Simulation summary

Calculations on cubic HfCo [Pm-3m, #221] (using the TiCo cell parameters) with MACE-MPA-0 (machine-learned potential) (remark: without LO-TO splitting) yield an ω_max(Γ) of 212 cm-1.
Calculations on tetragonal KNiF3 [P4/mmm, #123] (pressure: 1.5 GPa) with r2SCAN yield a net spin moment of 0.0 μB per atom.
With rSCAN, we obtain for orthorhombic Ti2MoWCN [Imm2, #44] ((001)-plane biaxial strain: +1.5%) a N(E) within ~0.2 eV of EF of 0.791 states/eV per atom, a strain energy of 8.091 meV/atom and an average in-plane normal stress (+ tensile, − compressive) of 6.274 GPa.
Calculations on AuCuIn2Sn6 [C2] with PET-OMat-S (machine-learned potential) yield a lowest zone-center optical phonon frequency (negative if imaginary) of 37.56 cm-1.
With PBEsol, we obtain for cubic Cr3Si [Fm-3m, #225] an a-axis length of 5.651 angstrom, a ρ of 6.776 g/cm³, an average nearest-neighbour interatomic distance of 2.447 angstrom, a shortest Cr nearest-neighbour distance of 2.447 angstrom and a first-shell Cr bond distance (max.) of 2.447 angstrom. Measurements on Cr3Si (A15, Pm-3n) find a density of 6430 kg/m³.
Calculations on orthorhombic Al4PAs2Sb [Pmm2, #25] (+2.4% [100] uniaxial strain) with HSE06@PBE yield a calculated band gap of 1.4 eV.
Calculations on tetragonal CuIn2SbS2 [I-4m2, #119] with PBEsol yield a lowest zone-center optical phonon frequency (negative if imaginary) of 32.03 cm-1.
Calculations on monoclinic HfPdSe2Te2 [Pm, #6] with LDA (remark: doubtful: it includes the strain energy of another functional's geometry) yield a heat of formation of -0.6 eV/atom.
Calculations on tetragonal VMoC2 [P4/mmm, #123] with PET-MAD-S 1.6 (machine-learned potential) (remark: without LO-TO splitting) yield an ω_max(Γ) of 562 cm-1.
Calculations on CdZnTe2 [P3m1] (+1% biaxial strain in the (0001) plane) with BLYP yield an average volume per atom of 36 Å3/atom.
Calculations on MgO with LAK yield a compression modulus of 171 GPa. When it is measured, the bulk modulus is 160 GPa (NaCl-type cubic, powder, 300 K, synchrotron XRD in diamond-anvil cell).
With PBE, we obtain for LuTaO4 [P-4m2] (remark: doubtful: it includes the strain energy of another functional's geometry) a heat of formation of -3.1 eV/atom.
With r2SCAN, we obtain for tetragonal PbCuSe2 [P4/mmm, #123] an a-axis length of 4.079 angstrom, a c of 5.580 angstrom, a ρ of 7.666 g/cm³ and an average nearest-neighbour interatomic distance of 2.790 angstrom.
With WC, we obtain for tetragonal VNbO4 [P-4m2, #115] (remark: doubtful: it includes the strain energy of another functional's geometry) a heat of formation of -2.4 eV/atom.
Calculations on rhombohedral Co3Pd [R-3m, #166] with EAM (force field) yield a GH of 59.47 GPa, a Hill-averaged Young's modulus of 160.4 GPa, an elastic modulus C11 of 275.8 GPa, an elastic modulus C12 of 135.2 GPa, an elastic modulus C13 of 117.9 GPa and an elastic modulus C33 of 298.0 GPa.
With PBE+U, we obtain for monoclinic EuGdBr5 [C2/c, #15] an a-axis length of 5.825 angstrom, a lattice parameter b of 20.11 angstrom, a c of 7.221 angstrom and a ∠(a, c) of the conventional cell of 95.00 degrees.
With revTPSS, we obtain for tetragonal BAlN2 [P-4m2, #115] a calculated band gap of 3.0 eV.
With PET-OMat-S (machine-learned potential), we obtain for hexagonal Ni2Mo [P63/mmc, #194] an elastic modulus C44 of 96.87 GPa, a Poisson's ratio (Hill) of 0.304, an isotropic aggregate VP of 6.183 km s⁻¹, a speed of sound (shear waves, polycrystal) of 3.283 km s⁻¹ and a ΘD (elastic) of 474.9 K.
Calculations on orthorhombic Mg2Cu3O5 [Imm2, #44] with r2SCAN yield an a-axis length of 3.209 angstrom, a lattice parameter b of 15.78 angstrom, a c of 4.516 angstrom, a ρ of 4.636 g/cm³ and an average nearest-neighbour interatomic distance of 1.934 angstrom.
Calculations on tetragonal VIr ((001)-plane biaxial strain: +1.5%) with PET-OMat-S (machine-learned potential) yield a strain energy of 7.281 meV/atom and an average in-plane normal stress (+ tensile, − compressive) of 5.717 GPa.
Calculations on MnHgSSe [P3m1] with MACE-MPA-0 (machine-learned potential) yield an elastic modulus C44 of 9.07 GPa, a Poisson's ratio (Hill) of 0.389, an isotropic aggregate VP of 3.175 km s⁻¹, a speed of sound (shear waves, polycrystal) of 1.352 km s⁻¹ and a ΘD (elastic) of 152.2 K.
With PBEsol, we obtain for YScAlN3 [C2/m] (remark: doubtful: the gap is so narrow that the bands may be inverted) a me* of 0.18 m₀.
Calculations on monoclinic In2Sb2S3Te3 [Cm, #8] with PET-OMat-S (machine-learned potential) yield a heat of formation of -0.2 eV/atom.
With MACE-MPA-0 (machine-learned potential), we obtain for tetragonal Mn6ZnSnC2 [P4/mmm, #123] a compression modulus of 127 GPa.